{"formula": "Ga2Fe15Tb2C3", "sg": "R-3m, #166", "xc": "DFT (PBE)", "remark": "4f levels left out", "calculated E_g sampled on the k-grid (possibly larger than the full-zone gap, set to 0 when less than 0.1 eV) [eV]": 0.00}
{"formula": "diamond cubic Si", "sg": "Fd-3m", "xc": "hybrid DFT (HSE06)", "calculated E_g (direct) [eV]": 3.347, "lab value": "smallest direct gap = 3.4 eV (diamond, approximate)"}
{"formula": "LuAgV4O12", "sg": "P-1", "xc": "DFT (PBEsol)", "lowest q = 0 optical phonon frequency ν_opt (minus sign if imaginary) [cm^-1]": 66.33}
{"formula": "Ga4ZnNi", "sg": "C2/m, #12", "xc": "MACE-MPA-0 (machine-learned potential)", "average volume per atom [Å³/atom]": 17}
{"formula": "ordered WSe1.75Te0.25", "sg": "P3m1, #156", "case": "(0001)-plane biaxial strain: -3.6%, cell clamped out of plane", "xc": "r²SCAN+rVV10", "calculated E_g (direct) [eV]": 1.175}
{"formula": "Ni3O2", "sg": "R-3m", "xc": "DFT (PBEsol)", "crystal density [g/cm³]": 6.405, "mean nearest-neighbour (NN) spacing [Å]": 1.768, "length of lattice vector a [Å]": 5.732, "lattice constant c [Å]": 5.687, "average distance from the O site to its 6 nearest neighbors [Å]": 2.313}
{"formula": "ordered Hf0.5Zr0.5N", "sg": "C2, #5", "xc": "LAK", "calculated bandgap energy [eV]": 0.0}
{"formula": "ordered MoS0.5Se1.5", "case": "freestanding sheet, biaxially strained in plane by +0.75%", "xc": "DFT (r2SCAN)", "average electron effective mass [m₀]": 0.47}
{"formula": "InYN2", "sg": "P3m1, #156", "xc": "revTPSS", "remark": "doubtful", "hole effective mass (harmonic mean over directions) [m₀]": 0.450}
{"formula": "AlLiPCl", "sg": "R3m, #160", "xc": "PBEsol+SOC", "DOS within ~0.2 eV of E_F [states/eV per atom]": 0.385, "⟨v_F⟩ [10⁵ m/s]": 2.373}
{"formula": "MoWS4", "sg": "P-6m2", "xc": "rev-vdW-DF2", "enthalpy of formation [eV/atom]": -1.0}
{"formula": "Ti2SrBaO6", "sg": "R3m, #160", "case": "(0001) biaxial strain, ε = -1%", "xc": "PET-OMAD-S (machine-learned potential)", "average volume per atom [Å³/atom]": 12}
{"formula": "ordered Hg0.5Zn0.5S", "sg": "P6_3mc, #186", "case": "[11-20] axis strained uniaxially by +1.6%", "xc": "DFT (r2SCAN)", "length of lattice vector a [Å]": 3.962, "lattice constant c [Å]": 13.22, "crystal density [g/cm³]": 6.030, "mean nearest-neighbour (NN) spacing [Å]": 2.389, "d_min(Zn–first shell) [Å]": 2.321, "longest center-to-vertex distance in the Zn coordination polyhedron [Å]": 2.409}
{"formula": "t-ZrO2", "xc": "DFT (PBE)", "average volume per atom [Å³/atom]": 11, "lab value": "volume = 11.13 Å³/atom (diffraction)"}
{"formula": "AlIn2As3", "sg": "P3m1, #156", "xc": "GW (G₀W₀@PBE)", "calculated bandgap energy [eV]": 0.8}
{"formula": "zinc-blende GaAs", "sg": "F-43m, #216", "xc": "PET-OMat-S (machine-learned potential)", "empirically estimated Vickers hardness [GPa]": 5.762, "speed of sound (longitudinal, polycrystalline) [km s⁻¹]": 4.670, "polycrystalline shear wave velocity [km s⁻¹]": 2.752, "Debye temperature from elastic constants [K]": 315.5, "lab value": "Knoop hardness = 7.5 GPa, longitudinal speed of sound = 5.24 km/s, transverse speed of sound = 3.35 km/s (single crystal, 300 K, piezoelectrically active shear mode), Debye temperature = 346 K (zincblende, from elastic constants)"}
{"formula": "ordered Hf0.5Ti0.5O2", "sg": "P-4m2, #115", "case": "lattice parameters set to HfZrO4 values", "xc": "GW (G₀W₀@PBE)", "calculated E_g (direct) [eV]": 3.666}
{"formula": "Co2Pt4Ge3", "sg": "Amm2, #38", "xc": "DFT (PBE)", "magnetization M [μ_B/atom]": 0.2}
{"formula": "Ga3AsSb2", "sg": "P3m1, #156", "xc": "MACE-MPA-0 (machine-learned potential)", "average volume per atom [Å³/atom]": 28}
{"formula": "rock-salt AgCl", "sg": "Fm-3m, #225", "xc": "GFN1-xTB (tight binding)", "average electron effective mass [m₀]": 0.74, "lab value": "electron mass = 0.43 m_e (polaron mass, cyclotron resonance)"}
{"formula": "CuAu-ordered In0.5Ga0.5P", "sg": "P-4m2, #115", "xc": "DFT (PBE)", "average volume per atom [Å³/atom]": 24}
{"formula": "GdNi5", "sg": "P6/mmm", "case": "-1.5% uniaxial strain along [11-20]", "xc": "LDA+U", "DOS within ~0.2 eV of E_F [states/eV per atom]": 1.126, "spin polarization P close to the Fermi level [%]": 15.70, "maximum local spin moment [μB]": 6.936}
{"formula": "LiRh3", "sg": "Imm2", "case": "-0.8% biaxial strain in the (100) plane", "xc": "DFT (PBE)", "length of lattice vector a [Å]": 2.692, "lattice parameter b [Å]": 8.583, "lattice constant c [Å]": 4.643, "crystal density [g/cm³]": 9.774, "mean nearest-neighbour (NN) spacing [Å]": 2.589, "d_min(Rh–first shell) [Å]": 2.577}
{"formula": "CdCoO2", "sg": "P-4m2", "case": "+1% uniaxial strain along [110], other dimensions held", "xc": "DFT (PBE)", "calculated bandgap energy [eV]": 0.0}